| compound | symmetry | system | method | atomic volume [A^3/atom] | experiment |
|---|---|---|---|---|---|
| monoclinic Al3Ga2As5 | Cm | at a pressure of 4 GPa | GGA-PBEsol | 22 | - |
| monoclinic PbNaH | P2_1/m | - | AM05 | 23 | - |
| orthorhombic Au2ZnMgK2Se4 | C222 | - | PET-OMat-S+D3(BJ) (machine-learned potential) | 26 | - |
| H2I3 | Fdd2 | - | rVV10 | 30 | - |
| monoclinic Ta6O | C2/m | - | BEEF-vdW | 17 | - |
| hexagonal VZrC2 | P6_3/mmc | - | BLYP | 11 | - |
| rhombohedral Ta3WZr2 | R-3m | - | PET-OMat-S (machine-learned potential) | 20 | - |
| SnSi6C | P-42m | - | r²SCAN | 19 | - |
| tetragonal AlZnPt2 | P4/mmm | - | r²SCAN | 14 | - |
| orthorhombic NbTi3Si2 | Cmmm | - | r²SCAN | 15 | - |
| beta-Mg2Si | - | - | mBEEF | 21 | volume = 21.34 Å³/atom (diffraction) |
| cubic ZnBeB | F-43m | - | GGA-PBEsol | 10 | - |
| anhydrite (CaSO4) | - | +0.8% strain applied along the [100] axis | PET-OMat-S (machine-learned potential) | 13 | unstrained CaSO4 (Cmcm): volume = 12.72 Å³/atom (diffraction) |
| GaAlP2 | R-3m | +3% biaxial strain in the (0001) plane | r²SCAN | 22 | - |
| trigonal Hg3S2Se | P31m | - | PET-OMat-S (machine-learned potential) | 28 | - |
| trigonal WRe2V3P6 | P-31m | - | GGA-PBEsol | 13 | - |